DFT results

* Bi2GeO5 (Cmc21), +1% biaxial strain in the (100) plane: r2SCAN lattice constant a 15.61 Å, lattice constant b 5.577 Å, lattice constant c 5.454 Å, density 7.982 g/cm³, mean distance to the nearest neighbour 1.960 Å, shortest distance from O to its first shell of neighbours 1.735 Å; vs measured: Bi2GeO5 (Cmc21): a = 15.667, b = 5.493, c = 5.376 Å (diffraction, on the paper's own axes)
* Ge2RuSn3Y3 (P-62m), under uniaxial strain of +0.75% in the [1-100] direction: r2SCAN computed band gap 0.00 eV
* SrVCoP2 (I-4m2): PBEsol volume 17.0 Å³/atom
* As2BGa2P (Imm2), (001)-plane biaxial strain: +3%: TASK mean electron effective mass 0.28 m_e
* Be4CsSb3 (P4/mmm): PBEsol bulk modulus 37 GPa
* KPSn (P63mc): LDA mean electron effective mass 0.31 m_e
* CrRh6Ru (P4/mmm): AM05 density of states within about 0.2 eV of the Fermi level 1.136 states/eV per atom, spin polarisation near the Fermi level 12.41 %, largest spin moment on one atom 1.804 μB
* AsP2Sb3Sc6 (C2/m), (010)-plane biaxial strain: -1%: r2SCAN density of states within about 0.4 eV of the Fermi level 0.192 states/eV per atom, energy relative to the unstrained cell 2.359 meV/atom, mean in-plane stress, positive in tension -1.690 GPa
* As2SiSn (I-42d): vdW-DF-cx formation energy 0.07 eV/atom
* CoOPSi (Pmc21): PBEsol computed band gap 0.00 eV
* AsGa2In3P4 (I-4m2), under 3 GPa pressure: PET-OMAD-S+D3(BJ) (machine-learned potential) volume 22.2 Å³/atom
* MnRu3Al2 (P4/mmm): PBEsol (remark: not the ground state) bulk modulus 230 GPa
* Cr3Ir4 (I4/mmm): PET-OMat-S (machine-learned potential) (remark: without LO-TO splitting) highest zone-center phonon frequency 292 cm-1
* C2H6Cl5SeTa (Cmc21): HSE06+D3(BJ) computed band gap 3.24 eV
* C2RuU2 (I4/mmm): LDA net magnetic moment 0.00 μB/atom
* Cr8Ta (I4/mmm): TPSS density of states within about 0.2 eV of the Fermi level 0.625 states/eV per atom
* Ta4W (I4/m): WC density of states within about 0.2 eV of the Fermi level 1.076 states/eV per atom
* η-AuSn4 (Ccce), under uniaxial strain of +1% in the [010] direction: mBEEF computed band gap 0.00 eV
* silver thiophosphate (I-42m), (001)-plane biaxial strain: -3%: SCAN+rVV10 volume 20.8 Å³/atom; vs measured: unstrained Ag3PS4 (Pmn21): volume 21.32 Å³/atom (diffraction)
* ZrS (P4/nmm), +2% uniaxial strain along [100]: LAK computed band gap 0.00 eV; vs measured: unstrained ZrS (NaCl type, Fm-3m): band gap 0 eV (a metal, no gap)
* Ni3Ag3Ga2 (Pmmm): r2SCAN+rVV10 volume 13.6 Å³/atom
* As3BiY4 (Cmmm): PET-OMat-S (machine-learned potential) (remark: without LO-TO splitting) highest zone-center phonon frequency 197 cm-1
* rock-salt InAs (Fm-3m): HSE06 volume 22.9 Å³/atom; vs measured: InAs (F-43m): volume 27.79 Å³/atom (diffraction)
* Cl4MgMn (P2/m): LDA volume 20.6 Å³/atom
* Ba2FePbS6 (P4/mmm): HSEsol largest spin moment on one atom 3.547 μB
* BeSe4Zn3 (P-43m), under uniaxial strain of -3% in the [001] direction: MS-B86bl hole mass (harmonic mean over directions) 0.360 m_e, energy relative to the unstrained cell 5.167 meV/atom, uniaxial stress, positive in tension -2.263 GPa
* C15H30InN3O3S3 (P-1): r2SCAN+D4 (remark: doubtful) hole mass (harmonic mean over directions) 4.619 m_e
* AsIn6P4Sb (P3m1): PET-MAD-S 1.6 (machine-learned potential) lowest optical phonon at the zone centre (negative if imaginary) 28.11 cm⁻¹
* HfNiO6Sr2 (P4/mmm), (110)-plane biaxial strain: -0.75%: r2SCAN net magnetic moment 0.00 μB/atom
* CsMnSb (P4/nmm): TASK largest spin moment on one atom 4.322 μB; vs measured: ordered moment 4.31 μB (powder, for Mn, 10 K, neutron diffraction)
* Cs2PbS4Zn2 (C2/m), +1.6% (001) biaxial strain, out-of-plane dimension fixed: PBEsol mean electron effective mass 0.48 m_e
* Cs2HgSe2 (C2/m), (001)-plane biaxial strain: +1.2%: SevenNet-l3i5 (machine-learned potential) volume 46.8 Å³/atom; vs measured: unstrained Cs2HgSe2 (Pbam): volume 39.83 Å³/atom (100 K, diffraction)